Compound & Space group & System & Theory & Remark & Result & experimental value \\
\hline
ordered InP0.5As0.5 & P-4m2, #115 & +1.5% uniaxial strain along [001] & PET-OMat-S (machine-learned potential) & - & cell volume per atom 28.2 Å^3/atom & - \\
Ca4ZnO5 & R-3m, #166 & - & SevenNet-l3i5 (machine-learned potential) & without LO-TO splitting & top zone-centre optical mode 537 cm^-1 & - \\
PbGeSe2 & P4/mmm & - & PET-OMat-S (machine-learned potential) & - & formation enthalpy -0.32 eV per atom & - \\
ordered In0.625Ga0.375Te & C2, #5 & - & PBEsol & - & formation enthalpy -0.23 eV per atom & - \\
NbWO5 & Amm2 & +2.4% biaxial strain in the (001) plane & PBEsol & - & distance from Nb to its farthest first-shell neighbor 2.014 Å; out-of-plane strain ε_⊥ for the (001) orientation -1.825 % & - \\
Eu2HgAl & Fm-3m, #225 & - & PET-OMat-S (machine-learned potential) & - & lowest zone-center optical phonon frequency (negative if imaginary) 62.31 cm^-1 & - \\
MgGeN2 & R-3m, #166 & on the lattice of MgSnN2 & PBEsol & doubtful & ε_∞ (isotropic average) 8.075; static refractive index n(0) averaged over directions 2.842 & - \\
BiGaO3 & P63/mmc & - & SevenNet-l3i5 (machine-learned potential) & - & cell volume per atom 13.9 Å^3/atom & - \\
C49 ZrSi2 & - & -0.5% biaxial strain in the (001) plane & SevenNet-l3i5 (machine-learned potential) & - & E_strained − E_unstrained 0.546 meV atom⁻¹; direction-averaged in-plane stress σ_ip (positive for tension) -1.033 GPa & - \\
Au8In3Bi & P-6m2, #187 & - & vdW-DF-C09 & - & formation enthalpy -0.02 eV per atom & - \\
Cu2GaInO4 & P-3m1, #164 & - & MACE-MPA-0 (machine-learned potential) & - & C44 27.28 GPa & - \\
MnFe2Ni9 & P4/mmm, #123 & +3% biaxial strain in the (110) plane & SevenNet-l3i5 (machine-learned potential) & - & cell volume per atom 11.6 Å^3/atom & - \\
corundum-type Mg4Ta2O9 & - & -2.4% biaxial strain in the (11-20) plane & PBEsol & - & electron band mass 0.96 mₑ & - \\
AlBNP & P-6m2, #187 & - & LDA & - & lowest zone-center optical phonon frequency (negative if imaginary) 48.52 cm^-1 & - \\
thortveitite-type Mg2As2O7 & C2/m, #12 & - & PBEsol & without LO-TO splitting & top zone-centre optical mode 972 cm^-1 & highest zone-centre phonon 1006 cm⁻¹ (powder, highest infrared absorption maximum) \\
Co2FeAl & Fm-3m & - & PET-OMat-S (machine-learned potential) & - & cell volume per atom 11.5 Å^3/atom & - \\
CdI2-type HfS2 & - & -3% biaxial strain in the (0001) plane & MACE-MPA-0+D3(BJ) (machine-learned potential) & - & cell volume per atom 20.6 Å^3/atom & - \\
ZrBr4 & P2/c, #13 & -1.5% biaxial strain in the (001) plane & optB86b-vdW & doubtful & electron band mass 2.49 mₑ & - \\
ZrTiVN3 & P3m1 & - & MS2 & - & D(E) averaged from about 0.2 eV below to about 0.2 eV above E_F 0.497 states/eV per atom & - \\
NaLiTa2O6 & R3, #146 & -1.5% uniaxial strain along [0001] & PBE & - & cell volume per atom 11.6 Å^3/atom & - \\
Hf2Zr2CN3 & R-3m, #166 & - & PET-OMat-S (machine-learned potential) & - & incompressibility 232 GPa & - \\
NaCl-type LiI & - & - & PBE & - & calculated lowest direct bandgap 4.190 eV & band gap 5.9 eV \\
KLaHfTiO6 & F-43m, #216 & at 9 GPa & r²SCAN & - & cell volume per atom 12.2 Å^3/atom & - \\
Ga2AsBi & P-4m2, #115 & at 1 GPa & LDA & - & cell volume per atom 21.5 Å^3/atom & - \\